First-principles data

compound, space group, system, functional, remark, result, expt.
Pb3O4, P42/mbc, "Si substituting for Pb (6-fold site), 1 in 12", DFT-PBEsol, -, calculated width of the largest electronic gap close to E_F 0.988 eV; calculated gap between the highest occupied and lowest unoccupied levels 0.988 eV, "undoped Pb3O4 (red lead, P42/mbc): band gap = 2.25 eV"
Ba2OFAt, "C2/m, no. 12", "La_Ba (5-fold site), 1 out of 12", DFT-HSE06, "doubtful: the moment doesn't fit the electron count, so bands are partly filled on this k-mesh", calculated width of the largest electronic gap close to E_F 3.433 eV; calculated gap between the highest occupied and lowest unoccupied levels 0.000 eV; net μ_spin per cell 0.750 μB; maximum local spin moment 0.038 μB, -
Sc4C3, I-43d, "Sb substituting for C, 1 in 12", DFT (LDA), -, calculated width of the largest electronic gap close to E_F 0.222 eV; calculated gap between the highest occupied and lowest unoccupied levels 0.000 eV, -
HfGe3Si2N8, "C2/m, no. 12", -, M06-SX, -, calculated width of the largest electronic gap close to E_F 2.833 eV; calculated gap between the highest occupied and lowest unoccupied levels 2.833 eV, -
kesterite Cu2ZnGeS4, "I-4, no. 82", "Au_Zn, 1 out of 4", r2SCAN+SOC, -, calculated width of the largest electronic gap close to E_F 0.813 eV; calculated gap between the highest occupied and lowest unoccupied levels 0.000 eV, "undoped Cu2ZnGeS4 (kesterite, I-4): optical gap = 1.85 eV (powder, 298 K, direct-transition Tauc plot, synthesized with 5% sulfur excess, diffuse reflectance)"
HgZn5S4Se2, "P1, no. 1", "neutral S_Se (next to 4 Zn), 24-site supercell", DFT (LDA), -, calculated width of the largest electronic gap close to E_F 0.675 eV; calculated gap between the highest occupied and lowest unoccupied levels 0.675 eV, -
Hf4ZrSe10, "C2/m, no. 12", "neutral Vac_Hf (site 2 of 2), 45-site supercell", HSE06+D3(BJ), "doubtful: the moment doesn't fit the electron count, so bands are partly filled on this k-mesh", calculated width of the largest electronic gap close to E_F 0.663 eV; calculated gap between the highest occupied and lowest unoccupied levels 0.000 eV; net μ_spin per cell 1.249 μB; maximum local spin moment 0.211 μB, -
Ga2Al2AsSb3, "Pm, no. 6", "Ge_Ga (site 4 of 4), 1 out of 8", DFT-HSE06, -, calculated width of the largest electronic gap close to E_F 0.545 eV; calculated gap between the highest occupied and lowest unoccupied levels 0.000 eV, -
TiN3Cl3, "P-1, no. 2", -, HSE06+D3, -, calculated width of the largest electronic gap close to E_F 3.688 eV; calculated gap between the highest occupied and lowest unoccupied levels 3.688 eV, -
WMoSTe3, "Cm, no. 8", -, DFT-r2SCAN, -, calculated width of the largest electronic gap close to E_F 0.408 eV; calculated gap between the highest occupied and lowest unoccupied levels 0.408 eV, -
Si, "P21/m, no. 11", -, DFT-HSE06, -, calculated width of the largest electronic gap close to E_F 1.445 eV; calculated gap between the highest occupied and lowest unoccupied levels 1.445 eV, Si (Fd-3m): band gap = 1.1 eV (bulk)
Lu2GeSiO7, "Cm, no. 8", "Ga_Si, 1 out of 4", DFT-r2SCAN, -, calculated width of the largest electronic gap close to E_F 4.228 eV; calculated gap between the highest occupied and lowest unoccupied levels 0.454 eV, -
gamma-Sr2GeSe4, -, "P_Se (3-fold site), 1 out of 16", PBEsol+D3, doubtful, calculated width of the largest electronic gap close to E_F 1.169 eV, undoped Sr2GeSe4 (Ama2): band gap = 2.0 eV (optical)
cubic Y2O3, "Ia-3, no. 206", "Se_O, 1 out of 24", MS-PBEl, -, calculated width of the largest electronic gap close to E_F 3.637 eV; calculated gap between the highest occupied and lowest unoccupied levels 3.637 eV, undoped Y2O3 (Ia-3): band gap = 5.6 eV (approximate)
GeSi3, "Pmmn, no. 59", -, DFT-HSE06, -, calculated width of the largest electronic gap close to E_F 1.117 eV; calculated gap between the highest occupied and lowest unoccupied levels 1.117 eV, -
LiLuC2O6, "R-3, no. 148", "Y_Lu, 1 out of 4", DFT-HSE06, -, calculated width of the largest electronic gap close to E_F 6.537 eV; calculated gap between the highest occupied and lowest unoccupied levels 6.537 eV, -